First-principles data

- Mg3Cd3Se4Te2 (P3m1, no. 156): PET-OMAD-S+D3(BJ) (machine-learned potential) incompressibility 48 GPa
- Zr2Co3NiSi4 (C222): DFT-PBEsol incompressibility 196 GPa
- ZrMn6GaPb5 (P-6m2): DFT-PBEsol (remark: not the ground state) incompressibility 109 GPa
- Cu8Ge (I4/mmm, no. 139): PET-OMat-S (machine-learned potential) incompressibility 127 GPa
- Pd2Co3Pt2Ni (I-4m2): PET-OMat-S (machine-learned potential) incompressibility 162 GPa
- NbPt8 (I4/mmm, no. 139): PET-OMat-S (machine-learned potential) incompressibility 247 GPa
- NbZr2Te3SSe2 (Cm, no. 8): r²SCAN+D3(BJ) incompressibility 31 GPa
- In2CrO6 (I-42m), on the lattice of In2MoO6: DFT-r2SCAN incompressibility 120 GPa
- Cr4Mn2CAs (P-3m1, no. 164): DFT-PBEsol incompressibility 213 GPa
- Mn3Co4Sn2 (P-3m1, no. 164): PET-OMat-S (machine-learned potential) incompressibility 143 GPa
- ordered Cd0.25Hg0.25Zn0.5Te (Pm, no. 6): DFT-r2SCAN incompressibility 44 GPa
- Ti2SiMoC4 (P3m1, no. 156): DFT-r2SCAN incompressibility 197 GPa
- SrHg2Sn2 (P21/m): DFT-r2SCAN incompressibility 43 GPa
- Zn7S5SeTe (R3m, no. 160): Stillinger-Weber (force field) incompressibility 100 GPa
- MgBeZn2S4 (I-42m, no. 121): DFT-PBEsol incompressibility 77 GPa
- InAsS3Se (P1, no. 1), at the lattice parameters of InPS3Se: DFT-PBEsol incompressibility 25 GPa
- FeRhCu2 (P4/mmm, no. 123): PET-OMat-S (machine-learned potential) incompressibility 154 GPa
- Be3Mg3SeTe5 (P3m1, no. 156): MACE-MPA-0 (machine-learned potential) incompressibility 52 GPa
- Ir12FeCo2 (I4/m, no. 87): PET-OMat-S (machine-learned potential) incompressibility 260 GPa
- Mg4Ta2Ni3Pd3 (P4/mmm, no. 123): PET-OMat-S (machine-learned potential) incompressibility 110 GPa
- Ni4Ag (I4/m): EAM (force field) incompressibility 121 GPa
- yttrium disilicide (YSi2) (C2/m, no. 12): DFT-PBEsol incompressibility 96 GPa
- Y2FeCo3 (R-3m, no. 166): PET-OMat-S (machine-learned potential) incompressibility 100 GPa
- Pt3Si (Pm-3m, no. 221): DFT-r2SCAN incompressibility 253 GPa
- selenium dioxide (SeO2) (P1, no. 1): optB88-vdW incompressibility 26 GPa
- germanium selenide (GeSe) (P63/mmc, no. 194), external pressure of 2 GPa: DFT (LDA) incompressibility 72 GPa; vs measured: GeSe (Pnma) at ambient pressure: bulk modulus 37.9 GPa
- Mn3NiS6 (R-3): PET-OMat-S (machine-learned potential) incompressibility 55 GPa
- Sc5Ir4Pd (P4/mmm, no. 123): MACE-MPA-0 (machine-learned potential) incompressibility 148 GPa
- NbCo3Te4 (P-43m): SG4 incompressibility 60 GPa
- cesium tetrafluoroantimonate(III) (CsSbF4) (C2, no. 5): DFT-r2SCAN incompressibility 18 GPa
- AlCu11 (C2/m, no. 12): PET-OMat-S (machine-learned potential) incompressibility 139 GPa
- VW4Si3 (I4/mcm, no. 140): PET-OMAD-S (machine-learned potential) incompressibility 254 GPa